First-principles data

| Formula | Symmetry | System | Theory | Average volume per atom [A^3/atom] | measured |
|---|---|---|---|---|---|
| TlTaBr$_{5}$Cl$_{3}$ | #1 | - | r²SCAN+rVV10 | 29 | - |
| ErGa$_{2}$ | #74 | - | r2SCAN | 19 | ErGa2 (P6/mmm): volume 20.66 Å³/atom (diffraction) |
| ScZrCN | #123 | - | r2SCAN | 12 | - |
| IrAs | #19 | spin-unpolarized | r2SCAN | 16 | - |
| Li$_{2}$BAsO$_{4}$ | #4 | - | r2SCAN | 12 | - |
| NbSCl | #160 | - | PBE+D3 | 19 | - |
| LiLaAg$_{2}$P$_{2}$ | #164 | - | r2SCAN | 19 | - |
| CeRuSi | #129 | - | r2SCAN | 20 | volume 20.24 Å³/atom (diffraction) |
| Mo$_{2}$CH | #141 | - | PBEsol | 9 | - |
| LiSbSe$_{2}$ | #164 | - | r²SCAN+D4 | 23 | - |
| LiCu$_{2}$TaO$_{4}$ | #15 | - | PBEsol | 12 | - |
| YSiH | Pnma | - | r2SCAN | 15 | - |
| SrZr(BO$_{3}$)$_{2}$ | #148 | - | r2SCAN | 12 | - |
| Th$_{2}$RuN$_{3}$ | #71 | - | r2SCAN | 15 | - |
| BaZnSn | #194 | - | r2SCAN | 32 | volume 31.37 Å³/atom (diffraction) |
| HfZnAl | Imma | - | r2SCAN | 17 | - |